Computed values

Experiment gives BiTeBr (ambient-pressure layered phase, BiTeI type, P3m1) a highest zone-centre phonon of 152 cm⁻¹ (single crystal, 300 K, Raman spectroscopy). With rVV10, we obtain for BiTeBr (bismuth tellurobromide) (space group P21/m, no. 11) (remark: without LO-TO splitting) a highest optical phonon frequency at Γ of 146 cm⁻¹.
Calculations on TaRh2 (space group Cmcm, no. 63) (on the lattice of TaPt2) with vdW-DF-C09 yield a D(E) averaged from about 0.2 eV below to about 0.2 eV above E_F of 0.982 states/eV per atom.
With HSE06 hybrid DFT, we obtain for LaInO3 (lanthanum indate) (space group P63/mmc, no. 194) (-1.2% biaxial strain in the (0001) plane) a strain perpendicular to the (0001) plane of 1.459 %.
With DFT (PBEsol), we obtain for Fr4AuBr3 (space group Cmmm, no. 65) a transverse sound velocity v_t of the polycrystalline aggregate of 0.957 km s⁻¹ and a Θ_D (elastic) of 87.27 K.
With PET-OMAD-S (machine-learned potential), we obtain for AuInTe2 (space group P1, no. 1) (-0.8% biaxial strain in the (001) plane) a total energy per atom referenced to zero strain of 0.724 meV/atom and an average in-plane stress (σ_xx + σ_yy)/2 (tensile > 0) of -0.485 GPa.
Calculations on MoNi2Al (space group P63/mmc, no. 194) with DFT (PBEsol) yield a K_0 of 212 GPa.
Calculations on ScInSe2 (space group P63/mmc) with HSE06 hybrid DFT (remark: without LO-TO splitting) yield a highest optical phonon frequency at Γ of 302 cm⁻¹.
Calculations on CrWPt8Pd2 (space group Fmmm, no. 69) with r2SCAN+rVV10 yield a formation energy per atom of -0.19 eV/atom.
Calculations on CdAg3 (space group P-6m2, no. 187) with HSE06 hybrid DFT yield a calculated E_gap of 0.00 eV.
With HSE06 hybrid DFT, we obtain for LaCuRhGe2 (space group I-4m2, no. 119) (remark: doubtful: it includes the strain energy of another functional's geometry) a formation energy per atom of -0.78 eV/atom.
Calculations on Sc2HfZn (space group P4/mmm, no. 123) with PET-MAD-S 1.6 (machine-learned potential) yield a C44 of 60.39 GPa, a Poisson's ratio (Voigt–Reuss–Hill average) of 0.264, an isotropic aggregate V_P of 4.287 km s⁻¹, a transverse sound velocity v_t of the polycrystalline aggregate of 2.429 km s⁻¹ and a Θ_D (elastic) of 291.5 K.
Calculations on K2GeBr4 (space group C2/m, no. 12) (-0.5% biaxial strain in the (001) plane) with DFT (PBEsol) (remark: without LO-TO splitting) yield a highest optical phonon frequency at Γ of 157 cm⁻¹.
Calculations on Ba2AlNbO6 (barium aluminum niobate) (space group Fm-3m, no. 225) (at 3 GPa) with r2SCAN meta-GGA yield a lattice parameter along the a axis of 7.932 Å, a density of 6.529 g/cm3, a ⟨d_NN⟩ of 2.134 Å, a shortest Al–neighbor distance in the first coordination shell of 1.960 Å, a maximum first-shell bond length around aluminum of 1.960 Å and a volumetric change of -1.631 %.
Calculations on BeZnSeTe (space group Pmm2, no. 25) with DFT (PBEsol) yield an atomic volume of 22.2 Å3/atom.
Calculations on Pt2AgZn (space group Pmm2) with SevenNet-0 (machine-learned potential) yield an atomic volume of 15.8 Å3/atom.
With r2SCAN meta-GGA, we obtain for SnGe4 (space group Imma, no. 74) (-1.2% biaxial strain in the (100) plane) a lattice parameter along the a axis of 4.169 Å, a cell length b of 4.095 Å, a cell parameter along the c axis of 29.00 Å, a density of 5.490 g/cm3, a ⟨d_NN⟩ of 2.497 Å and a shortest Sn–neighbor distance in the first coordination shell of 2.594 Å.